HSE06@PBE run on WMoO6 [#99], (001) plane strained biaxially by -2% finished: calculated band gap = 1.80 eV
WC run on Cd2MgS3 [#156], (0001) plane strained biaxially by +1.2% finished: hole mass (harmonic mean over directions) = 0.392 m_e
HSE run on beta-quartz-type FePO4 (remark: not the ground state) finished: calculated band gap = 3.83 eV
PBE0 run on Li2VNbO6 [#148] finished: calculated smallest direct gap = 3.294 eV
PET-OMat-S (machine-learned potential) run on MnFe7 [#10], (001) plane strained biaxially by +1% finished: volume = 11.4 Å³/atom
GGA-PBEsol run on FeSi-type RuSi [P213] (remark: without LO-TO splitting) finished: top optical phonon = 447 cm-1
HSE run on SbB2N3 [#12] finished: calculated smallest direct gap = 1.204 eV
GGA-PBE run on SnPtSe4 [P-3m1] finished: density of states within about 0.2 eV of the Fermi level = 0.161 states/eV per atom
LDA run on Ti2Pd3AlCl2 [I-4m2] finished: density of states within about 0.2 eV of the Fermi level = 0.657 states/eV per atom
SevenNet-l3i5 (machine-learned potential) run on K2AuCl3 [#164] finished: energy of formation = -1.27 eV/atom
GGA-PBE run on Pb4C3Ge [P-4m2] finished: density of states within about 0.2 eV of the Fermi level = 0.182 states/eV per atom
GGA-PBE run on PbVO3 [#99], +2.25% biaxial (001) strain at constant perpendicular cell length finished: largest spin moment on one atom = 0.949 μB
PET-MAD-S 1.6 (machine-learned potential) run on Sn2Si6C7Ge [P3m1], -3% biaxial strain in the (0001) plane finished: energy relative to the unstrained cell = 24.91 meV/atom, mean in-plane stress, positive in tension = -7.997 GPa
EAM (force field) run on CoAl2 [#164] (remark: doubtful: it relaxed to a cell whose proportions differ from the given one's by over 8%; without LO-TO splitting) finished: top optical phonon = 285 cm-1
EAM (force field) run on hcp Cu, (0001) plane strained biaxially by -1% finished: volume = 11.6 Å³/atom; vs observed: unstrained Cu (Fm-3m): volume 11.50 Å³/atom (diffraction)
GGA-PBEsol run on YSc2GaN4 [#160] (remark: doubtful: it includes the strain energy of another functional's geometry) finished: energy of formation = -1.54 eV/atom
PBE0@PBE run on AuCl, two-dimensional crystal finished: calculated smallest direct gap = 4.040 eV
rigid-ion Morse (force field) run on rutile GeO2 [P42/mnm] finished: elastic constant C44 = 168.9 GPa, Poisson's ratio (Hill average) = 0.256, longitudinal speed of sound in a polycrystal = 9.015 km/s, transverse speed of sound in a polycrystal = 5.164 km/s, elastic Debye temperature = 809.3 K; vs observed: C44 161.5 GPa (single crystal, ultrasonics), Poisson's ratio 0.256 (rutile, 293 K, Hill average of single-crystal elastic constants, ultrasonic pulse), longitudinal speed of sound 8.56 km/s (rutile, 293 K, Hill average of single-crystal elastic constants, ultrasonic pulse), transverse speed of sound 4.9 km/s (rutile, 298 K), Debye temperature 773.3 K (rutile, 293 K, from elastic constants, Hill average of single-crystal elastic constants, ultrasonic pulse)
r²SCAN run on In4ScSbAs5N [#156] finished: density of states within about 0.4 eV of the Fermi level = 0.151 states/eV per atom
PET-OMat-S (machine-learned potential) run on MgSb2 [Amm2] finished: energy relative to the P21/m structure = 50.84 meV/atom
GGA-PBEsol run on B2 ScAl finished: lattice constant a = 3.344 Å, density = 3.194 g/cm³, mean distance to the nearest neighbour = 2.896 Å; vs observed: a = 3.388 Å
MACE-MPA-0 (machine-learned potential) run on Nb2MoSi6 [#21] finished: shear modulus (Hill average) = 147.7 GPa, Young's modulus (Hill average) = 365.4 GPa, Poisson's ratio (Hill average) = 0.237, longitudinal speed of sound in a polycrystal = 8.576 km/s, transverse speed of sound in a polycrystal = 5.037 km/s, elastic Debye temperature = 685.4 K
PW91 run on CdMgCl4, two-dimensional crystal finished: calculated band gap = 4.16 eV
r²SCAN run on GeSnS2Se2, two-dimensional crystal, uniaxial Δa/a0 = +2.4% at fixed transverse dimensions, with a the shortest lattice vector finished: mean electron mass = 0.36 m_e